Calculated properties

According to RPBE, fluorite-type NiSi2 (uniaxially strained by -1.5% along [001]) has a mean atomic volume of 13.6 Å^3/atom. Measurements on unstrained NiSi2 (Fm-3m) find a volume of 13.17 Å³/atom (diffraction).
According to DFT (r2SCAN), Ba3HfTi2O9 [Amm2] (+1.2% uniaxial strain along [001]) has a mean atomic volume of 13.7 Å^3/atom.
According to vdW-DF2, MgAl2SnO6 [P-3m1] has a mean atomic volume of 12.2 Å^3/atom.
According to LAK, MgO (+1.5% (111) biaxial strain) has a mean atomic volume of 9.5 Å^3/atom. Measurements on unstrained MgO (Fm-3m) find a volume of 9.28 Å³/atom (77 K, diffraction).
According to DFT-PBE, Pt2GeSi [P21/m] (+0.5% biaxial strain in the (010) plane) has a mean atomic volume of 16.2 Å^3/atom.
According to DFT-PBE, Mn2Ir3Pt3B2 [P4mm] has a mean atomic volume of 14.3 Å^3/atom.
According to DFT (r2SCAN), Cs2PdF6 [Fm-3m] (+2% uniaxial strain along [111]) has a mean atomic volume of 20.3 Å^3/atom. Experiment gives unstrained Cs2PdF6 (Fm-3m) a volume of 20.25 Å³/atom (diffraction).
According to DFT-PBEsol, Ni6BSi2 [P-62m] has a mean atomic volume of 10.0 Å^3/atom. Experimentally, Ni6BSi2 (P-62m) has a volume of 10.38 Å³/atom (diffraction).